Simulation summary

r2SCAN run on CsCl-type CsBr finished: volume per atom = 40 Å³/atom
r²SCAN+U run on LiSrLa3FeO8 (Amm2) finished: volume per atom = 13 Å³/atom
r²SCAN+U run on AgCr3O8 (C2/m) finished: volume per atom = 13 Å³/atom
r²SCAN+rVV10 run on K (Im-3m) finished: volume per atom = 75 Å³/atom; vs experimental value: volume 71.77 Å³/atom (66 K, diffraction)
r²SCAN+rVV10 run on NaLi2Bi (Fm-3m) finished: volume per atom = 21 Å³/atom
r2SCAN run on GdPt2 (I41/amd) finished: volume per atom = 21 Å³/atom; vs experimental value: GdPt2 (Fd-3m): volume 18.54 Å³/atom (diffraction)
PBE run on Li3LaAs2 (C2/m), non-spin-polarized finished: volume per atom = 19 Å³/atom
rev-vdW-DF2 run on CsRbO (R-3m) finished: volume per atom = 31 Å³/atom
PBE run on Fe4Rh5Sb (C2/m) finished: volume per atom = 14 Å³/atom
r²SCAN+U+rVV10 run on TlWCl6 (P42/mmc) finished: volume per atom = 29 Å³/atom
r²SCAN+U run on Cr2TiO6 (P42/mnm) finished: volume per atom = 10 Å³/atom
r²SCAN+U run on CsFe2F7 (Pmma) finished: volume per atom = 16 Å³/atom
HSE06 run on ε-FeO(OH) finished: volume per atom = 8 Å³/atom; vs experimental value: volume 8.19 Å³/atom (diffraction)
PBE run on Sc2Rh5BeB2 (P4/mbm) finished: volume per atom = 13 Å³/atom
r2SCAN run on ZrV2Ga4 (I4/mmm) finished: volume per atom = 15 Å³/atom
r2SCAN run on SrCaRe2O6 (P21/m) finished: volume per atom = 12 Å³/atom
PBEsol run on RbNaBe2F6 (C2/c) finished: volume per atom = 13 Å³/atom
PBE run on Ni3ZnB2 (C2/m) finished: volume per atom = 9 Å³/atom; vs experimental value: volume 9.49 Å³/atom (293 K, diffraction)
r²SCAN+U+rVV10 run on PbMn2O4 (Ama2) finished: volume per atom = 12 Å³/atom
r²SCAN+rVV10 run on AgRhF6 (R-3) finished: volume per atom = 13 Å³/atom
r²SCAN+rVV10 run on AgVI3 (R-3) finished: volume per atom = 32 Å³/atom
r2SCAN run on U4BeSi3 (Cmc21) finished: volume per atom = 18 Å³/atom
r²SCAN+U run on FeO2 (Pbca) finished: volume per atom = 9 Å³/atom; vs experimental value: FeO2 (P1): volume 14.21 Å³/atom (diffraction)
PBE0 run on Th3O4F4 (Cmmm) finished: volume per atom = 19 Å³/atom